Simulation summary

At the PBEsol level, a N dopant on an O site (NO) (next to 1 Ti) in monoclinic HfTiO$_{4}$ (hafnium titanate) in P2$_{1}$/m (1 in 32) shows a unit cell dimension a of 5.611 Å, a b-axis lattice constant of 3.356 Å, a unit-cell parameter c of 7.185 Å, a mean dopant–nearest-neighbour distance of 1.913 Å and a volume change per atom of 0.272 %.

According to PBEsol, trigonal SnSi$_{3}$C$_{4}$ in P3m1 has a unit cell dimension a of 3.199 Å, a unit-cell parameter c of 10.54 Å, a mass density of 4.465 g cm⁻³, an average nearest-neighbor distance of 1.907 Å and a smallest interatomic separation of 1.844 Å.

According to PBE, wurtzite indium phosphide in P6$_{3}$mc has a unit cell dimension a of 4.206 Å, a unit-cell parameter c of 6.901 Å, a mass density of 4.578 g cm⁻³, an average nearest-neighbor distance of 2.578 Å and a smallest interatomic separation of 2.578 Å. When InP (P63mc) is measured, a = 4.142, c = 6.801 Å (nanostructure, X-ray diffraction). When InP (cubic -43m, F-43m) is measured, the density is 4787 kg/m³, or 4.787 g/cm³.

According to PBEsol, tetragonal WGeSi in I4mm has a unit cell dimension a of 3.257 Å, a unit-cell parameter c of 8.013 Å, a mass density of 11.12 g cm⁻³, an average nearest-neighbor distance of 2.628 Å and a smallest interatomic separation of 2.626 Å.

At the PBE+D3(BJ) level, orthorhombic SbSeI (antimony selenoiodide) in Pnma shows a unit cell dimension a of 8.617 Å, a b-axis lattice constant of 4.109 Å, a unit-cell parameter c of 10.40 Å, a mass density of 5.910 g cm⁻³, an average nearest-neighbor distance of 2.816 Å and an average distance d$_{avg}$ from Se to the 3 nearest atoms of 2.746 Å. In the lab, it shows a = 8.708, b = 4.131, c = 10.422 Å (on the paper's own axes) and a density of 5.88 g/cm³ (298 K, X-ray).

According to PBEsol, delafossite LuAgO$_{2}$ has a unit cell dimension a of 3.398 Å and a unit-cell parameter c of 18.50 Å. In the lab, LuAgO2 (R-3m) shows a = 3.409, c = 18.588 Å (powder XRD).

At the PBE+D3(BJ) level, a F dopant on an O site (FO) (site 2 of 4) in trigonal RhPtO$_{4}$ in P3m1 (1 in 16) shows a unit cell dimension a of 3.117 Å, a unit-cell parameter c of 8.500 Å, an average distance from the dopant site to its 3 nearest neighbors of 2.216 Å and a volume change per atom of 0.355 %.

At the rev-vdW-DF2 level, a Sn dopant on a Sb site (SnSb) (site 2 of 2) in trigonal GST-147 (1 in 12) shows a unit cell dimension a of 4.289 Å, a unit-cell parameter c of 23.73 Å, an average distance from the dopant site to its 6 nearest neighbors of 3.140 Å and a volume change per atom of -0.455 %.

According to r2SCAN, monoclinic TiGeO$_{4}$ in C2/c has a unit cell dimension a of 6.649 Å, a b-axis lattice constant of 10.29 Å and a unit-cell parameter c of 4.704 Å.

According to PBE, monoclinic Ba$_{2}$Mg$_{3}$Zr$_{2}$Co$_{2}$ in P2/m has a unit cell dimension a of 8.155 Å, a b-axis lattice constant of 3.745 Å, a unit-cell parameter c of 8.287 Å, a mass density of 4.683 g cm⁻³, an average nearest-neighbor distance of 2.834 Å and a cell angle beta (conventional cell) of 114.8 °.

According to PBEsol, monoclinic MgZn$_{4}$O$_{5}$ in Cm has a unit cell dimension a of 10.68 Å, a b-axis lattice constant of 3.231 Å and a unit-cell parameter c of 7.884 Å.

According to PBE+D3(BJ), tetragonal SnCuO$_{2}$ in P4mm has a unit cell dimension a of 3.831 Å, a unit-cell parameter c of 4.229 Å, a mass density of 5.732 g cm⁻³, an average nearest-neighbor distance of 2.025 Å and an average interlayer spacing of 4.229 Å.

At the PBEsol level, trigonal CdZnTe$_{2}$ in P3m1 shows a unit cell dimension a of 4.423 Å and a unit-cell parameter c of 7.321 Å.

At the PBE level, a Ga dopant on a Zn site (GaZn) (site 4 of 4) in trigonal MgCdZn$_{4}$O$_{6}$ in P3m1 (1 in 12) shows a unit cell dimension a of 3.325 Å, a unit-cell parameter c of 16.32 Å, an average distance from the dopant site to its 4 nearest neighbors of 1.912 Å and a volume change per atom of 0.294 %.

At the r2SCAN level, tetragonal PtCu$_{2}$ in I4/mmm shows a unit cell dimension a of 2.784 Å, a unit-cell parameter c of 9.907 Å, a mass density of 13.93 g cm⁻³, an average nearest-neighbor distance of 2.523 Å and a smallest interatomic separation of 2.476 Å.

At the PBEsol level, monoclinic ZrTiGeSi$_{3}$ in C2 shows a unit cell dimension a of 4.966 Å, a b-axis lattice constant of 8.482 Å, a unit-cell parameter c of 5.057 Å, a mass density of 5.296 g cm⁻³, an average nearest-neighbor distance of 2.613 Å and a cell angle beta (conventional cell) of 119.4 °.

According to r2SCAN, Zn substituting for Si in VSi2 in P3112 (1 in 18) has a unit cell dimension a of 4.544 Å, a unit-cell parameter c of 6.339 Å, an average distance from the dopant site to its 10 nearest neighbors of 2.585 Å and a volume change per atom of 0.806 %.

At the PBE level, orthorhombic Nb$_{2}$W$_{4}$Ta in Fmm2 shows a unit cell dimension a of 3.222 Å, a b-axis lattice constant of 4.581 Å, a unit-cell parameter c of 32.03 Å, a mass density of 15.48 g cm⁻³, an average nearest-neighbor distance of 2.757 Å and an average distance d$_{avg}$ from Ta to the 14 nearest atoms of 3.015 Å.

According to PBE, a N dopant on a C site (NC) (site 1 of 6) in trigonal SnSi$_{5}$C$_{6}$ in P3m1 (16.7% N) has a unit cell dimension a of 3.176 Å, a unit-cell parameter c of 15.59 Å, an average distance from the dopant site to its 4 nearest neighbors of 1.923 Å and a volume change per atom of -0.633 %.

According to PBEsol, an Al dopant on a Si site (AlSi) in willemite-II silicon nitride (1 in 12) has a unit cell dimension a of 6.489 Å, an average distance from the dopant site to its 4 nearest neighbors of 1.859 Å and a volume change per atom of 1.512 %.

According to PBEsol, an As dopant on a Se site (AsSe) (site 4 of 4) in orthorhombic Cd$_{7}$HgSe$_{6}$Te$_{2}$ in Amm2 (1 in 12) has a unit cell dimension a of 4.378 Å, a b-axis lattice constant of 17.41 Å, a unit-cell parameter c of 12.41 Å, an average distance from the dopant site to its 4 nearest neighbors of 2.569 Å and a volume change per atom of -0.238 %.

According to r2SCAN, tetragonal RuIrSi$_{2}$ in P4/mmm has a unit cell dimension a of 2.989 Å, a unit-cell parameter c of 5.736 Å, a mass density of 11.33 g cm⁻³, an average nearest-neighbor distance of 2.548 Å and a smallest interatomic separation of 2.542 Å.

According to LDA, cubic Ba$_{2}$CaIrO$_{6}$ in Fm$\bar{3}$m has a unit cell dimension a of 8.254 Å. In the lab, it shows a = 8.364 Å (298 K, diffraction).

According to PBEsol, cubic magnesium stannide has a unit cell dimension a of 6.742 Å, a mass density of 3.627 g cm⁻³, an average nearest-neighbor distance of 2.919 Å and a smallest interatomic separation of 2.919 Å. Experimentally, Mg2Sn (Fm-3m) has a = 6.765 Å (antifluorite, 298 K) and a density of 3.57 g/cm³ (antifluorite).

At the PBE+D3(BJ) level, ε-indium monoselenide in P$\bar{6}$m2 (under +2% of biaxial strain in the (0001) plane) shows a unit cell dimension a of 4.105 Å and a unit-cell parameter c of 16.32 Å. Measurements on unstrained InSe (P-6m2) find a = 4.005, c = 16.64 Å (X-ray diffraction).

According to PBE, tetragonal SrCaCu$_{2}$O$_{4}$ in P4/mmm has a unit cell dimension a of 3.910 Å and a unit-cell parameter c of 6.677 Å.

At the r2SCAN level, a N dopant on a C site (NC) (site 3 of 5) in trigonal MoSi$_{4}$C$_{5}$ in P3m1 (1 in 20) shows a unit cell dimension a of 3.084 Å, a unit-cell parameter c of 13.10 Å, an average distance from the dopant site to its 4 nearest neighbors of 1.982 Å and a volume change per atom of -0.485 %.

At the PBEsol level, a Sn dopant on an In site (SnIn) in tetragonal InSb (indium antimonide) in I$\bar{4}$m2 (under +1% of biaxial strain in the (001) plane, 12.5% Sn) shows a unit cell dimension a of 4.658 Å, a unit-cell parameter c of 6.527 Å, an average distance from the dopant site to its 4 nearest neighbors of 2.890 Å and a volume change per atom of 1.221 %.

According to r2SCAN, an Al dopant on an Ir site (AlIr) in cubic IrO$_{2}$ (iridium oxide) in Pa$\bar{3}$ (25% Al) has a unit cell dimension a of 4.820 Å and an average distance from the dopant site to its 6 nearest neighbors of 1.931 Å.

According to PBE, orthorhombic Si$_{3}$C$_{2}$Ge in Imm2 has a unit cell dimension a of 3.241 Å, a b-axis lattice constant of 10.22 Å, a unit-cell parameter c of 4.853 Å, a mass density of 3.739 g cm⁻³, an average nearest-neighbor distance of 2.000 Å and a smallest interatomic separation of 1.927 Å.

According to r2SCAN, triclinic PbSiGe$_{2}$ in P1 has a unit cell dimension a of 4.159 Å, a b-axis lattice constant of 7.218 Å and a unit-cell parameter c of 7.321 Å.

At the PBE level, orthorhombic Ba$_{2}$ZrTiO$_{6}$ in Amm2 shows a unit cell dimension a of 8.144 Å, a b-axis lattice constant of 5.917 Å and a unit-cell parameter c of 5.965 Å.